Calculated properties

compound & symmetry & system & functional & result & observed \\
\hline
TiReSi (titanium rhenium silicide) & P$\bar{6}$2m & ε_[0001] = +2%, uniaxial & PBE & a 6.778 Å; unit-cell parameter c 3.308 Å; mass per unit volume 9.922 g/cm³; mean nearest-neighbour (NN) spacing 2.522 Å; shortest Ti–neighbor distance in the first coordination shell 2.643 Å; longest Ti–neighbour distance in the first coordination sphere 2.921 Å & unstrained TiReSi (P-62m): a = 6.787, c = 3.223 Å \\
Mo2S3Te & P3m1 & +4.5% uniaxial strain along [0001] & PBE+D3(BJ) & a 3.227 Å; unit-cell parameter c 25.99 Å; mass per unit volume 5.889 g/cm³; mean nearest-neighbour (NN) spacing 2.461 Å; shortest Mo–neighbor distance in the first coordination shell 2.398 Å; longest Mo–neighbour distance in the first coordination sphere 2.708 Å & - \\
MgCdNF & P3m1 & - & PBEsol & a 3.509 Å; unit-cell parameter c 5.735 Å; mass per unit volume 4.608 g/cm³; mean nearest-neighbour (NN) spacing 2.046 Å; shortest N–neighbor distance in the first coordination shell 2.062 Å; longest N–neighbour distance in the first coordination sphere 2.066 Å & - \\
In$_{3}$Ga$_{3}$As$_{5}$Sb & Cm & ε_[010] = +1.5%, uniaxial & PBE & a 14.11 Å; unit-cell edge length b 4.331 Å; unit-cell parameter c 12.04 Å; mass per unit volume 5.226 g/cm³; mean nearest-neighbour (NN) spacing 2.577 Å; shortest Sb–neighbor distance in the first coordination shell 2.670 Å & - \\